Calculated properties

Task: estimate the PBE+D3(BJ) result for an ultrathin sheet of monoclinic Ge₂SiP₃ (space group Cm, no. 8) (1 layer thick).
Answer: cleavage energy 0.44 J/m²

Task: estimate the r2SCAN+rVV10 result for Co (space group Fd-3m).
Answer: calculated band gap 0.00 eV
As measured, Co (P63/mmc) has a band gap of 0 eV (a metal, no gap).

Q: What does DFT-PBE give for N substituting for C (next to 3 Ta and 3 Ti) in Ta2TiC3 (space group P-3m1) (1 in 12)?
A: The lattice constant a is 3.137 Å, the lattice constant c is 7.651 Å, the mean distance from the doped site to its 6 nearest neighbours is 2.224 Å and the change in volume per atom is -0.364 %.

Task: estimate the DFT (r2SCAN) result for Br substituting for Cl in fluorite-type strontium dichloride (1 out of 16).
Answer: calculated widest gap near the Fermi level 5.801 eV and calculated gap between filled and empty levels 5.801 eV
When undoped SrCl2 (Fm-3m) is measured, the band gap is 7.5 eV.

Q: What does PET-MAD-S 1.6 (machine-learned potential) give for hexagonal NaScAg₂P₂ (space group P6̄2m, no. 189)?
A: The energy of formation is -0.65 eV per atom.

Task: estimate the WC result for a fluorite calcium difluoride(111) slab (6.4-Å-thick slab) (remark: doubtful: it includes the strain energy of another functional's geometry).
Answer: surface energy 0.43 J/m²
As measured, it has a surface energy of 0.45 J/m² (single crystal, (111) face, low temperature, cleavage).

Q: What does DFT (r2SCAN) give for orthorhombic HfSnO₄ (space group Pmma, no. 51)?
A: The volume is 20.3 Å³ per atom.

Task: estimate the DFT-PBE result for an orthorhombic NiCu₂(010) slab (space group Immm, no. 71) (5.4-Å-thick slab) (remark: doubtful).
Answer: density of states within about 0.2 eV of the Fermi level 0.977 states/eV per atom

Q: What does PET-OMat-S (machine-learned potential) give for CsCl-type ruthenium monoaluminide?
A: The volume is 13.6 Å³ per atom.
Experiment gives it a volume of 13.39 Å³/atom (diffraction).

Task: estimate the DFT-PBEsol result for Bi substituting for Se in monoclinic CdZn₃S₃Se (space group Pm, no. 6) (+1% biaxial strain in the (001) plane (indexed on the ordered cell), 1 in 4).
Answer: lattice constant a 6.501 Å, lattice constant b 3.942 Å, lattice constant c 6.830 Å, mean distance from the doped site to its 4 nearest neighbours 2.652 Å and change in volume per atom 1.493 %

Task: estimate the DFT (LDA) result for a (100)-oriented surface of tetragonal lithium calcium orthosilicate (Li₂CaSiO₄) (space group I4̄2m, no. 121) (10.1-Å-thick slab) (remark: doubtful: it includes the strain energy of another functional's geometry).
Answer: surface energy 1.36 J/m²

Q: What does DFT-PBEsol give for tetragonal SrCaSnPbO₆ (space group I4̄, no. 82)?
A: The mean electron mass is 0.25 electron masses.

Task: estimate the DFT (LDA) result for an orthorhombic Mg₂ZnO₃(010) slab (space group Immm, no. 71) (4.2-Å-thick slab).
Answer: ionization potential 5.33 eV

Q: What does DFT-PBEsol give for hexagonal germanium(IV) oxide (GeO₂) (space group P6₃/mmc, no. 194)?
A: The volume is 20.8 Å³ per atom.
Measurements on GeO2 (P42/mnm) find a volume of 9.21 Å³/atom (diffraction).

Q: What does DFT-PBE give for MgGe2O5 (space group P-1)?
A: The volume is 10.7 Å³ per atom.

Q: What does HSE06@PBE give for rhombohedral Zn₂SSe (space group R3m, no. 160)?
A: The calculated smallest direct gap is 2.598 eV.